DFT results

| Compound | Symmetry | Theory | Remark | Result | observed |
|---|---|---|---|---|---|
| Br$_{2}$CsTl | P$\bar{3}$m1 | PET-MAD-S 1.6 (machine-learned potential) | - | stiffness matrix element C44 10.09 GPa; Hill-averaged Poisson ratio 0.337; longitudinal sound velocity v$_{l}$ (polycrystalline) 2.152 km s⁻¹; transverse elastic wave velocity in the polycrystal 1.068 km s⁻¹; Debye characteristic temperature from elastic data 102.2 K | - |
| B2 HfRu | - | GGA-PBEsol | - | stiffness matrix element C44 85.51 GPa; Hill-averaged Poisson ratio 0.291; longitudinal sound velocity v$_{l}$ (polycrystalline) 5.024 km s⁻¹; transverse elastic wave velocity in the polycrystal 2.726 km s⁻¹; Debye characteristic temperature from elastic data 356.2 K | - |
| L12 titanium trialuminide | Pm$\bar{3}$m | GGA-PBEsol | - | stiffness matrix element C44 83.08 GPa; Hill-averaged Poisson ratio 0.230; longitudinal sound velocity v$_{l}$ (polycrystalline) 7.820 km s⁻¹; transverse elastic wave velocity in the polycrystal 4.632 km s⁻¹; Debye characteristic temperature from elastic data 613.5 K | TiAl3 (I4/mmm): Poisson's ratio 0.16 (single crystal), Debye temperature 681 K (single crystal, 295 K, from elastic constants, ultrasonic velocities) |
| HfNbCN | P4/mmm | PET-OMat-S (machine-learned potential) | - | stiffness matrix element C44 144.8 GPa; Hill-averaged Poisson ratio 0.237; longitudinal sound velocity v$_{l}$ (polycrystalline) 6.771 km s⁻¹; transverse elastic wave velocity in the polycrystal 3.973 km s⁻¹; Debye characteristic temperature from elastic data 577.8 K | - |
| rock-salt NbC | Fm-3m | GGA-PBEsol | - | stiffness matrix element C44 172.5 GPa; Hill-averaged Poisson ratio 0.227; longitudinal sound velocity v$_{l}$ (polycrystalline) 8.758 km s⁻¹; transverse elastic wave velocity in the polycrystal 5.204 km s⁻¹; Debye characteristic temperature from elastic data 771.2 K | C44 150 GPa (rock salt, single crystal), Poisson's ratio 0.21 (fcc), Debye temperature 740 K (NaCl type, from elastic constants) |
| TaP | I41md | GGA-PBEsol | - | stiffness matrix element C44 120.1 GPa; Hill-averaged Poisson ratio 0.262; longitudinal sound velocity v$_{l}$ (polycrystalline) 5.821 km s⁻¹; transverse elastic wave velocity in the polycrystal 3.304 km s⁻¹; Debye characteristic temperature from elastic data 438.9 K | - |
| Mn$_{4}$ScTa | P$\bar{6}$m2 | PET-OMat-S (machine-learned potential) | - | stiffness matrix element C44 45.06 GPa | - |
| ordered HgS$_{0.25}$Se$_{0.25}$Te$_{0.5}$ | P3m1 | MACE-MPA-0 (machine-learned potential) | - | stiffness matrix element C44 12.02 GPa; Hill-averaged Poisson ratio 0.339; longitudinal sound velocity v$_{l}$ (polycrystalline) 2.770 km s⁻¹; transverse elastic wave velocity in the polycrystal 1.368 km s⁻¹; Debye characteristic temperature from elastic data 142.5 K | - |
| AsBiTe$_{2}$ | P3m1 | PBE+D3(BJ) | doubtful | stiffness matrix element C44 46.74 GPa; Hill-averaged Poisson ratio 0.237; longitudinal sound velocity v$_{l}$ (polycrystalline) 3.393 km s⁻¹; transverse elastic wave velocity in the polycrystal 1.992 km s⁻¹; Debye characteristic temperature from elastic data 212.8 K | - |
| CaHf$_{2}$O$_{6}$Pb | P4/mmm | SevenNet-l3i5 (machine-learned potential) | - | stiffness matrix element C44 61.21 GPa; Hill-averaged Poisson ratio 0.286; longitudinal sound velocity v$_{l}$ (polycrystalline) 5.799 km s⁻¹; transverse elastic wave velocity in the polycrystal 3.175 km s⁻¹; Debye characteristic temperature from elastic data 436.4 K | - |
| tantalum monoarsenide (TaAs) | I4$_{1}$md | GGA-PBE | - | stiffness matrix element C44 86.55 GPa | - |
| cadmium monoxide (CdO) | P6$_{3}$/mmc | PET-OMAD-S (machine-learned potential) | - | stiffness matrix element C44 9.31 GPa | - |